Calculated properties

We ran HSE on NaLaTe<sub>2</sub> in R-3m and found that its calculated band gap E<sub>g</sub> is 2.09 eV.
When Bi<sub>4</sub>O<sub>2</sub>S<sub>2</sub>TeSe in Cm is calculated with r²SCAN+D3(BJ) (remark: without LO-TO splitting), the maximum zone-center phonon frequency (no LO-TO splitting) is 544 cm^-1.
We ran PET-MAD-S 1.6 (machine-learned potential) on SiGe in P3m1 (+1.5% biaxial strain in the (0001) plane) and found that its E<sub>strain</sub> is 5.288 meV atom⁻¹ and its mean in-plane normal stress in the tension-positive convention is 2.577 GPa.
We ran r²SCAN on Be<sub>2</sub>Zn<sub>3</sub>CdS<sub>4</sub>Te<sub>2</sub> in P1 and found that its volume is 21.3 Å3/atom.
We ran PET-OMat-S (machine-learned potential) on Hf<sub>2</sub>TiGeO<sub>8</sub> in Cmm2 and found that its average κ<sub>L</sub> at 300 K is 5.185 W m-1 K-1 and its average lattice thermal conductivity of the isotopically pure crystal at 300 K is 5.199 W m-1 K-1.
We ran MACE-MPA-0 (machine-learned potential) on In<sub>3</sub>Al<sub>2</sub>N<sub>2</sub>As<sub>3</sub> in R3m and found that its bulk modulus K is 76 GPa.
When V3W2Al in P4/mmm is calculated with r²SCAN, the resistivity ρ at 300 K is 39.7 micro-ohm cm.
When HfZrMoNi in P4mm is calculated with GGA-PBEsol, the E<sub>f</sub> is -0.24 eV/atom.
We ran r²SCAN on Pd5Cd in P4/mmm and found that its ρ<sub>calc</sub> is 11.45 g/cm³, its average nearest-neighbor distance ⟨d<sub>NN</sub>⟩ is 2.753 angstrom, its a is 2.892 angstrom, its lattice parameter c is 11.17 angstrom and its Pd-site bond length averaged over the 12 nearest neighbours is 2.802 angstrom.
When Ga<sub>2</sub>AlP<sub>2</sub>As in P3m1 ((0001) plane strained biaxially by +1.2%) is calculated with GGA-PBEsol, the volume is 21.4 Å3/atom.
When MgZn<sub>4</sub>SSe<sub>4</sub> in I-4m2 ([001] axis strained uniaxially by -1%) is calculated with SevenNet-l3i5 (machine-learned potential), the softest optical mode frequency at q = 0 (negative if unstable) is 44.25 cm^-1.
We ran GGA-PBEsol on CuMgO₂ in P4/mmm (remark: without LO-TO splitting) and found that its maximum zone-center phonon frequency (no LO-TO splitting) is 716 cm^-1.
We ran N12 on Mg2SeTe in P4/mmm (remark: without LO-TO splitting) and found that its maximum zone-center phonon frequency (no LO-TO splitting) is 249 cm^-1.
We ran DD-r²SCANH on In<sub>3</sub>GaP<sub>3</sub>As in Amm2 ((001) plane strained biaxially by +3%) and found that its calculated band gap E<sub>g</sub> is 0.98 eV.
When ScGa<sub>2</sub>AlSb<sub>4</sub> in C2/m is calculated with GGA-PBEsol, the bulk modulus K is 62 GPa.
When carbon diselenide in C2/c is calculated with LDA, the softest optical mode frequency at q = 0 (negative if unstable) is 42.42 cm^-1.
We ran GGA-PBEsol on CdGa4P4Se in R3m (+0.5% uniaxial strain along [0001]) and found that its volume is 21.5 Å3/atom.
When BaSrCa2O2Te2 in P3m1 is calculated with r²SCAN+D4, the static dielectric constant ε<sub>0</sub> is 11.3.
We ran PET-OMat-S (machine-learned potential) on LiCdSeI in R3m and found that its elastic stiffness coefficient c<sub>44</sub> is 7.06 GPa, its Poisson's ratio ν<sub>H</sub> in the Hill approximation is 0.336, its longitudinal wave velocity of the polycrystalline aggregate is 3.041 km s⁻¹, its shear sound speed (polycrystalline) is 1.511 km s⁻¹ and its elastic-constant Debye temperature T<sub>D</sub> is 160.2 K.
In the lab, unstrained ZnGeN2 (Pna21) shows a highest zone-centre phonon of 785.9 cm⁻¹ (single crystal, polarized micro-Raman). We ran r²SCAN on beta-NaFeO2-type zinc germanium dinitride ([100] axis strained uniaxially by -2%) (remark: without LO-TO splitting) and found that its maximum zone-center phonon frequency (no LO-TO splitting) is 791 cm^-1.
We ran GGA-PBEsol on CaAuZn<sub>2</sub> in R3m and found that its bulk modulus K is 52 GPa.
We ran optB86b-vdW on η-AuSn<sub>4</sub> in Ccce and found that its density of electronic states g(E) within roughly 0.2 eV on either side of the Fermi level is 0.459 states/eV per atom.
We ran GGA-PBEsol on Hf2TiGeC4 in P3m1 and found that its bulk modulus K is 159 GPa.
When vanadium aluminium carbide MAX phase ([1-100] axis strained uniaxially by +3%) is calculated with HSE, the softest optical mode frequency at q = 0 (negative if unstable) is 114.4 cm^-1.